Simulation summary

We ran PBEsol on GdYbAl2O6 (P-3m1) (at 5 GPa) and found that its cell parameter a is 3.402 Å, its c lattice constant is 11.31 Å, its density ρ is 7.033 g cm⁻³, its nearest-neighbor distance averaged over all atoms is 1.914 Å, its minimum first-shell distance around Al is 1.792 Å and its longest Al–X distance (X = first-shell neighbor) is 1.964 Å.
When ZrSnSe4 (Imma) (-1% biaxial strain in the (100) plane) is calculated with PBE, the cell parameter a is 7.662 Å, the lattice constant b is 7.721 Å, the c lattice constant is 11.10 Å, the density ρ is 5.319 g cm⁻³, the nearest-neighbor distance averaged over all atoms is 2.717 Å and the minimum first-shell distance around Se is 2.702 Å.
We ran PBEsol on Hf2Nb2CrN5 (R3m, No. 160) (-3% equibiaxial strain in (0001)) and found that its cell parameter a is 3.017 Å, its c lattice constant is 38.38 Å, its density ρ is 10.95 g cm⁻³, its nearest-neighbor distance averaged over all atoms is 2.144 Å, its minimum first-shell distance around Hf is 2.176 Å and its longest Hf–X distance (X = first-shell neighbor) is 2.182 Å.
When HgCdC2O6 (R-3) (+1.5% biaxial strain in the (0001) plane) is calculated with PBE, the cell parameter a is 5.143 Å, the c lattice constant is 16.51 Å, the density ρ is 5.705 g cm⁻³, the nearest-neighbor distance averaged over all atoms is 1.519 Å, the minimum first-shell distance around Hg is 2.436 Å and the longest Hg–X distance (X = first-shell neighbor) is 2.436 Å.
We ran PBEsol on HFeO2 (Pmn2_1, No. 31) (+1.6% equibiaxial strain in (001)) and found that its cell parameter a is 2.822 Å, its lattice constant b is 4.270 Å, its c lattice constant is 4.646 Å, its density ρ is 5.270 g cm⁻³, its nearest-neighbor distance averaged over all atoms is 1.358 Å and its strain along the (001) plane normal is -1.017 %. In the lab, unstrained HFeO2 (orthorhombic) shows a density of 4.26 g/cm³ (298 K).
We ran PBEsol on ZnB4Sn (Pmmm, No. 47) (pressurized to 16 GPa) and found that its cell parameter a is 3.026 Å, its lattice constant b is 3.581 Å, its c lattice constant is 5.248 Å, its density ρ is 6.638 g cm⁻³, its nearest-neighbor distance averaged over all atoms is 1.978 Å and its minimum first-shell distance around Sn is 2.514 Å.
We ran PBE on ζ′-Au5Sn (+1% axial strain in the [11-20] direction) and found that its cell parameter a is 5.180 Å, its c lattice constant is 14.54 Å, its density ρ is 16.14 g cm⁻³, its nearest-neighbor distance averaged over all atoms is 2.939 Å, its minimum first-shell distance around Sn is 2.978 Å and its longest Sn–X distance (X = first-shell neighbor) is 3.025 Å. In experiments on unstrained Au5Sn (ζ', R32), the density is 16300 kg/m³. In experiments on unstrained Au5Sn (R32), a = 5.092, c = 14.333 Å (diffraction).
When Ba2TiSnO6 (P4/mmm, No. 123) is calculated with PBE, the cell parameter a is 5.803 Å, the c lattice constant is 4.126 Å, the density ρ is 6.421 g cm⁻³, the nearest-neighbor distance averaged over all atoms is 2.197 Å, the minimum first-shell distance around Sn is 2.063 Å and the longest Sn–X distance (X = first-shell neighbor) is 2.108 Å.